Simulation summary

Compound  Space group  System  Functional  Remark  Volume per atom [Å³/atom]  lab value
CsCl-type IrAl  -  (110) plane strained biaxially by +2.25%  WC  -  13.8  -
monoclinic MgAgAl₄  C2/m, no. 12  (001) plane strained biaxially by +0.8%  r2SCAN meta-GGA  -  17.2  -
orthorhombic ordered NaSn₀.₅Ge₀.₅Te₂  Fmm2, no. 42  -  DFT (PBEsol)  -  36.3  -
rhombohedral Na₂PbSnCl₆  R3, no. 146  -  AM05  -  29.0  -
orthorhombic SiC  Imm2, no. 44  external pressure of 8 GPa  GFN1-xTB (tight binding)  -  11.7  SiC (24-layer polytype, R3m) at ambient pressure: volume 10.37 Å³/atom (diffraction)
wurtzite ZnO  P63mc  -  DFT (PBEsol)  -  11.8  volume 11.90 Å³/atom (293 K, diffraction)
monoclinic ordered Sn₀.₂Si₀.₄Ge₀.₄  Cm, no. 8  external pressure of 0.5 GPa  HSE06 hybrid DFT  -  23.6  -
LiRuF6  R-3  -  r2SCAN meta-GGA  doubtful  12.3  -
orthorhombic Cu₂IrAg  Pmmm, no. 47  -  vdW-DF3-opt2  -  13.7  -
Bi2S2Se  R3m  -  DFT-LDA  -  25.4  -
Rb2MgSiO4  I-42m  -  r2SCAN meta-GGA  -  15.9  -
Mn2FeZn  P4/mmm  -  AM05  -  11.6  -
trigonal ordered Na₀.₅Li₀.₅TaS₂  P-3m1, no. 164  (0001) plane strained biaxially by -0.5%  LDA+SOC  -  15.7  -
monoclinic Cu₂ZnSnSeTe₃  Cm, no. 8  (001) plane strained biaxially by +2%  PET-OMat-S (machine-learned potential)  -  28.4  -
orthorhombic PtPd₃  Pmm2, no. 25  -  HSE06 hybrid DFT  doubtful  15.0  -
trigonal TiPtTe₄  P-3m1, no. 164  -  vdW-DF2  -  31.1  -